crystal, symmetry, system, method, remark, result, measured
ordered Si₀.₅Ge₀.₅(100), "Imm2, orthorhombic", 7.9-Å-thick slab passivated with hydrogen, DFT (PBEsol), -, conduction band minimum below the vacuum level 3.5 eV, -
zinc-blende GaSb, F-43m, "(110) surface, 4.4 Å film", DFT (PBE), -, valence band maximum below the vacuum level 4.8 eV, ionisation energy = 4.91 eV ((110) face)
Al₆SSe₃Te₂, -, nanosheet, HSE06+D3(BJ), doubtful: it includes the strain energy of another functional's geometry, mixing energy relative to isostructural Al₂TeSe and Al₂SSe sheets -11.4 meV per atom, -
orthorhombic iridium monosilicide(001), -, d_slab = 9.4 Å, DFT (PBEsol), -, specific surface energy 2.5 J m⁻², -
AsIn₃Sb₂, "Imm2, orthorhombic", -, rSCAN, -, theoretical band gap Eg 0.0 eV, -
AsNbP, "C2/m, monoclinic", "selenium replacing phosphorus (Se_{P}), substitution level 1/12", DFT (LDA), doubtful: it includes the strain energy of another functional's geometry, ΔE_sub 0.1 eV, -
FeNiP, "P6̄2m, hexagonal", -, DFT (PBEsol), -, lattice parameter along the a axis 5.703 Å; lattice parameter c 3.367 Å, -
CuI, P3m1, "sheet, 4 layers", PBE+D3(BJ), -, ⟨dNN⟩ 2.607 Å; height difference Δz between the highest and lowest atoms 25.27 Å; mean interlayer spacing ⟨d⟩ 7.128 Å, -